| compound | symmetry | case | functional | average volume per atom [Å3/atom] | expt. |
|---|---|---|---|---|---|
| Al5N3P2 | I4/mmm | - | DFT (r2SCAN) | 12 | - |
| Mg4Sn3S7 | Imm2 | at 0.5 GPa | DFT-PBEsol | 20 | - |
| C3NbTa5 | P31m | - | hybrid DFT (HSE06) | 14 | - |
| Cl6PbSr | R-3 | - | DFT-PBEsol | 32 | - |
| GaNiTi | P-62m | - | optB88-vdW | 14 | volume = 14.08 Å³/atom (diffraction) |
| pyrochlore La2O7Sn2 | - | -3% uniaxial strain along [110] | DFT-PBEsol | 14 | - |
| CO2 | P42/mnm | - | optB86b-vdW | 14 | CO2 (Pa-3): volume = 14.82 Å³/atom (150 K, diffraction) |
| Pd2PtTl | P4/mmm | -0.8% biaxial strain in the (001) plane | DFT-PBEsol | 16 | - |
| NNiPtRu2 | P4/mmm | at 10 GPa | DFT-PBEsol | 12 | - |
| Al2Li2S6Si | Cc | - | DFT (r2SCAN) | 21 | - |
| C10H8N2 | P21/c | +1% uniaxial strain along [001] | rVV10 | 10 | unstrained C10H8N2 (P21/c): volume = 10.67 Å³/atom (100 K, diffraction) |
| GeTa | F-43m | - | hybrid DFT (HSE06) | 25 | - |